First-principles data

- FeCo3B4 (Cm, no. 8): GGA-PBEsol V/N 7.6 Å^3/atom
- MgSc5Ni6 (Immm, no. 71): HSE V/N 15.4 Å^3/atom
- Nb2IrPd (P4/mmm, no. 123): GGA-PBEsol V/N 15.7 Å^3/atom
- Ti2NiAu (P4mm, no. 99): r²SCAN V/N 15.1 Å^3/atom
- Sr2SbBr (I4_1/amd, no. 141): HSE V/N 36.8 Å^3/atom
- MgAg2SiTe4 (I-42m, no. 121): GGA-PBEsol V/N 30.4 Å^3/atom
- Cu4ZnCdGe2S4Te4 (P1, no. 1): GGA-PBEsol V/N 22.7 Å^3/atom
- LaAuInGa2 (Imm2, no. 44): N12 V/N 21.6 Å^3/atom
- Ca2ZnNSb (P21/m): r²SCAN V/N 21.9 Å^3/atom
- SrSbVO5 (P-1, no. 2): GGA-PBEsol V/N 15.4 Å^3/atom
- NaLiBa2Nb4O12 (I4/mmm): GGA-PBEsol (remark: doubtful: the cell may not be fully relaxed) V/N 12.9 Å^3/atom
- W6Mo (C2/m, no. 12): GGA-PBEsol V/N 15.6 Å^3/atom
- MgCuAs (P6_3mc, no. 186): PET-OMat-S (machine-learned potential) V/N 16.8 Å^3/atom; vs experimental value: MgCuAs (P4/nmm): volume = 16.31 Å³/atom (diffraction)
- Ag2AuNTe4 (P-421m): GGA-PBEsol V/N 25.9 Å^3/atom
- Co3Si (I4/mmm, no. 139): GGA-PBEsol V/N 10.3 Å^3/atom
- Ta2NbGa2 (P4/mbm, no. 127): SevenNet-l3i5 (machine-learned potential) V/N 16.9 Å^3/atom
- Ca2Ag7AuP4 (Pm): PET-MAD-S 1.6 (machine-learned potential) V/N 18.8 Å^3/atom
- Ca2Pt2Sn (Immm): GGA-PBEsol V/N 22.1 Å^3/atom
- AgCuAl2Se4 (Amm2, no. 38): GGA-PBEsol V/N 22.6 Å^3/atom
- CoAl3 (P4_2/mnm, no. 136): PET-OMat-S (machine-learned potential) V/N 15.4 Å^3/atom
- Pt7Ag2 (P-31m, no. 162): EAM (force field) V/N 15.1 Å^3/atom
- SrZnO2 (Cmcm): MS1 V/N 14.1 Å^3/atom; vs experimental value: SrZnO2 (Pnma): volume = 13.90 Å³/atom (diffraction)
- Sr4Ca4Si3Ge (I4mm, no. 107): r²SCAN V/N 31.5 Å^3/atom
- K4LiCuAsSb (Cm): GGA-PBEsol V/N 30.6 Å^3/atom
- La2Y3PdPt (P-1, no. 2): PET-OMat-S (machine-learned potential) V/N 28.5 Å^3/atom
- AgRh3Ni5 (Fmm2): GGA-PBEsol V/N 12.3 Å^3/atom
- In3Ga2PAs4 (Cm): SevenNet-l3i5 (machine-learned potential) V/N 26.6 Å^3/atom
- KMo3Te3 (P6_3/m, no. 176): PET-OMat-S (machine-learned potential) V/N 28.0 Å^3/atom
- WHg2TlF6 (Immm, no. 71): r²SCAN+SOC V/N 21.7 Å^3/atom
- InGa3P3Sb (P3m1, no. 156): PET-OMat-S (machine-learned potential) V/N 24.4 Å^3/atom
- GaGe2Sb (I-42d, no. 122): GGA-PBEsol V/N 25.9 Å^3/atom
- Pb4CdS3Te2 (C2/m, no. 12): r²SCAN V/N 28.2 Å^3/atom